Simulation summary

HSE06, as a correction to r2SCAN+rVV10 gives the (001) surface plane of Cs₃Li₂MgPSeS (space group P4/nmm) an ionisation energy by HSE06 of 1.62 eV and an electron affinity by HSE06 at the most stable face of -0.52 eV.
DFT (r2SCAN) gives BiReO4 (space group Cmcm) a bulk modulus of 147 GPa.
DFT (r2SCAN) gives Ag₄GaTa₃O₁₂ (space group R3̄) an energy of formation of -1.90 eV per atom.
r2SCAN+rVV10 predicts that the (101) surface plane of ordered ZnGe₀.₅Si₀.₅P₂ (space group I4̄) has a surface energy of 1.15 J/m².
r2SCAN+rVV10 predicts that Ca₃PdSnO₆ (space group C2/c) has a bulk modulus of 103 GPa.
r2SCAN+rVV10 gives Al₃IrS₆ (space group Cc) a bulk modulus of 62 GPa.
Experimentally, Gd2Pt (Pnma) has a volume of 25.52 Å³/atom (diffraction). DFT (r2SCAN) gives Gd₂Pt (space group Pnma) a volume of 25.7 Å³ per atom.
r2SCAN+rVV10 gives the neutral Sn vacancy in PbSnTe₂ (space group Pmc2₁) a change of the net moment by a vacancy of 0.00 μB.
r2SCAN+rVV10 gives the neutral Se vacancy in Ca₆Ga₂As₂Se₅ (space group P6₃/mmc) (Se-rich) a defect formation energy of 5.13 eV.
r2SCAN+rVV10 gives Zn₂AsCl (space group I4̄2d) a volume of 22.8 Å³ per atom.
DFT (r2SCAN) predicts that the (331) surface plane of LiMg₂₆Se₂₆I (space group F4̄3m) (remark: may be polar) has a surface energy of 0.66 J/m².
DFT (r2SCAN) gives Nb₃Ir₃Pt₂ (space group P4₂/n) a net moment of 0.00 μB per atom.